Calculated properties

| crystal | space group | theory | result | expt. |
|---|---|---|---|---|
| chalcopyrite AgFeSe2 | I-42d | GGA-PBEsol | a-axis length 5.785 angstrom; c lattice constant 10.796 angstrom | - |
| C15 GdFe₂ | No. 227 | RPBE | formation energy per atom -0.06 eV/atom | formation enthalpy -34.79 kJ/mol (298 K, solution calorimetry in molten Al) |